Calculated properties

With DFT (LDA), we obtain for NbOF$_{2}$ (space group P4/mmm) a volume per atom of 15.5 Å^3/atom.

Calculations on Sn$_{2}$MnSe$_{3}$S$_{3}$ (space group Cm) (+1.5% isotropic strain within the (001) plane) with hybrid DFT (HSE06) yield a max. atomic spin moment m$_{s}$ of 3.748 Bohr magnetons.

With DFT (r2SCAN), we obtain for the barium palladium oxide BaPdO$_{3}$ (space group P6$_{3}$mc) (remark: doubtful) a directionally averaged hole effective mass (harmonic mean) of 3.203 mₑ.

With hybrid DFT (HSE06), we obtain for the La-Co-Zn compound LaCoZn$_{6}$ (space group P4/mmm) (remark: not the ground state; without LO-TO splitting) a highest-frequency Γ mode without LO–TO splitting of 222 cm-1.

Calculations on the Nb-Au compound Nb$_{3}$Au (space group Pm-3n) with DFT-PBEsol yield a density of electronic states g(E) within roughly 0.2 eV on either side of the Fermi level of 1.455 states/eV per atom.

With rVV10, we obtain for C$_{14}$H$_{4}$I$_{6}$N$_{4}$ (space group P-1) (remark: doubtful) an electron effective mass of 4.59 mₑ.

Calculations on the sodium chromium hydride Na$_{3}$CrH$_{6}$ (space group C2/m) with PBEsol+DMFT yield a maximum PM-phase persistent d-shell moment of 3.272 Bohr magnetons and a max. d-shell μ$_{inst}$ of 3.449 Bohr magnetons.

Calculations on the ruthenium nickel silicide RuNi$_{3}$Si$_{2}$ (space group P-6m2) with PET-OMat-S (machine-learned potential) yield a heat of formation of -0.38 eV/atom.

With hybrid DFT (HSE06), we obtain for InB$_{3}$NP$_{3}$ (space group Pm) (external pressure of 6 GPa) a density of electronic states g(E) within roughly 0.2 eV on either side of the Fermi level of 0.128 states/eV per atom.

Calculations on chlorine azide (space group Cmc2$_{1}$) with r²SCAN+D3(BJ) (remark: doubtful) yield a directionally averaged hole effective mass (harmonic mean) of 7.057 mₑ.

Calculations on wolframite-type gallium tantalate (+1% isotropic strain within the (010) plane) with DFT-PBEsol yield an elastic strain energy of 2.347 meV atom⁻¹ and an average in-plane stress (σ$_{xx}$ + σ$_{yy}$)/2 (tensile > 0) of 3.522 GPa.

Calculations on ordered Mg$_{0.5}$Cd$_{0.5}$SnSb$_{2}$ (space group I-4) with PET-OMAD-S (machine-learned potential) (remark: without LO-TO splitting) yield a highest-frequency Γ mode without LO–TO splitting of 257 cm-1.

With DFT (r2SCAN), we obtain for Co$_{6}$BSiGe (space group P-6) (FM spin arrangement) a density of electronic states g(E) within roughly 0.2 eV on either side of the Fermi level of 0.702 states/eV per atom, a spin polarization ratio near the Fermi energy of -65.41 % and a max. atomic spin moment m$_{s}$ of 1.327 Bohr magnetons.

Calculations on the Ni-Au compound NiAu$_{6}$ (space group R-3m) with DFT-PBEsol yield a density of electronic states g(E) within roughly 0.2 eV on either side of the Fermi level of 0.407 states/eV per atom.

With rSCAN, we obtain for B1 scandium phosphide a volume per atom of 18.7 Å^3/atom. In experiments on ScP (Fm-3m), the volume is 18.74 Å³/atom (diffraction).

Calculations on the Sr-Zn-In compound Sr$_{6}$ZnIn (space group Cmmm) with DFT (LDA) yield a density of electronic states g(E) within roughly 0.2 eV on either side of the Fermi level of 0.763 states/eV per atom.

With hybrid DFT (HSE06), we obtain for ordered PbS$_{0.25}$Se$_{0.25}$Te$_{0.5}$ (space group Imma) a calculated lowest direct band-gap energy E$_{dir}$ of 0.986 eV.

Calculations on the Ba-Mg-Ag-Al compound BaMgAg$_{2}$Al (space group I-4m2) (under uniaxial strain of +1% in the [110] direction, other dimensions fixed) with DFT-PBEsol yield a density of electronic states g(E) within roughly 0.2 eV on either side of the Fermi level of 0.568 states/eV per atom, an elastic strain energy of 0.437 meV atom⁻¹ and a stress along the uniaxial loading direction (positive for tension) of 0.628 GPa.

With rev-vdW-DF2, we obtain for niobium trisulfide-I (space group P-1) ([100], [010] shear strain component = +3%) an elastic strain energy of 1.712 meV atom⁻¹ and a shear stress of 0.962 GPa.

Calculations on the potassium lithium gallium fluoride K$_{2}$LiGaF$_{6}$ (space group Fm-3m) with HSE06+BSE yield an electron–hole binding energy of the lowest direct excitonic state of 2.210 eV, a lowest bright exciton energy of 7.189 eV and a n$_{BSE}$(589 nm) of 1.515.

With vdW-DF-C09, we obtain for Ti$_{2}$NbMoCo$_{4}$Al$_{4}$ (space group Cm) a density of electronic states g(E) within roughly 0.4 eV on either side of the Fermi level of 0.699 states/eV per atom.

With MACE-MPA-0 (machine-learned potential), we obtain for the magnesium aluminum lead oxide MgAl$_{2}$PbO$_{6}$ (space group R3) an elastic tensor component C$_{44}$ of 73.25 GPa, a Poisson's ratio (Voigt–Reuss–Hill average) of 0.280, a polycrystalline longitudinal elastic wave velocity v$_{l}$ of 6.721 km s⁻¹, a polycrystalline transverse sound velocity of 3.714 km s⁻¹ and a θ$_{D}$ from elastic constants of 563.6 K.

With hybrid DFT (HSE06), we obtain for the calcium lead telluride CaPbTe$_{2}$ (space group P4/mmm) a calculated lowest direct band-gap energy E$_{dir}$ of 1.359 eV.

Calculations on triclinic C12H8Br2AuN4 (space group No. 2) (at 7.5 GPa) with rVV10 yield a volume per atom of 9.9 Å^3/atom.

Calculations on silver gallium selenide (space group Ibam) with WC (remark: doubtful: it includes the strain energy of another functional's geometry) yield a heat of formation of -0.32 eV/atom. As measured, AgGaSe2 (I-42d) has a formation enthalpy of -239.4 kJ/mol (298 K, EMF).

Calculations on the tantalum cobalt germanide TaCo$_{4}$Ge$_{5}$ (space group P4/mmm) with PET-OMat-S (machine-learned potential) (remark: doubtful: the cell is unstable against strain in DFT) yield an elastic tensor component C$_{11}$ of 179.1 GPa, an elastic tensor component C$_{12}$ of 147.8 GPa, an elastic tensor component C$_{13}$ of 124.6 GPa, an elastic tensor component C$_{33}$ of 177.6 GPa and an elastic tensor component C$_{44}$ of 17.85 GPa.

Calculations on the calcium hafnium oxide Ca$_{2}$HfO$_{4}$ (space group I4/mmm) with hybrid DFT (HSE06) yield a calculated lowest direct band-gap energy E$_{dir}$ of 5.465 eV.

With r²SCAN+rVV10, we obtain for SiSe2 (space group P-3m1) (+2.25% biaxial strain in the (0001) plane) a directionally averaged hole effective mass (harmonic mean) of 0.890 mₑ, an elastic strain energy of 12.85 meV atom⁻¹ and an average in-plane stress (σ$_{xx}$ + σ$_{yy}$)/2 (tensile > 0) of 4.124 GPa.

With DFT (r2SCAN), we obtain for ordered Ga$_{0.4}$Al$_{0.3}$In$_{0.3}$P$_{0.4}$Sb$_{0.6}$ (space group Cm) (external pressure of 3 GPa) a calculated bandgap energy of 0.41 eV.

With PET-OMAD-S (machine-learned potential), we obtain for Sr$_{3}$Sb$_{2}$O$_{8}$ (space group R-3m) ((0001) biaxial strain, ε$_{∥}$ = +2%, ε$_{⊥}$ = 0) an elastic strain energy of 5.615 meV atom⁻¹ and an average in-plane stress (σ$_{xx}$ + σ$_{yy}$)/2 (tensile > 0) of 2.758 GPa.

With SevenNet-l3i5 (machine-learned potential), we obtain for chalcopyrite CuAlSe2 (space group I-42d) (+1% uniaxial strain along [001]) an elastic strain energy of 0.315 meV atom⁻¹ and a stress along the uniaxial loading direction (positive for tension) of 0.458 GPa.

Calculations on Pb$_{2}$In$_{2}$S$_{3}$Po$_{2}$ (space group P-3m1) ((0001) biaxial strain, ε$_{∥}$ = +2.4%, ε$_{⊥}$ = 0) with hybrid DFT (HSE06) yield a calculated lowest direct band-gap energy E$_{dir}$ of 0.484 eV.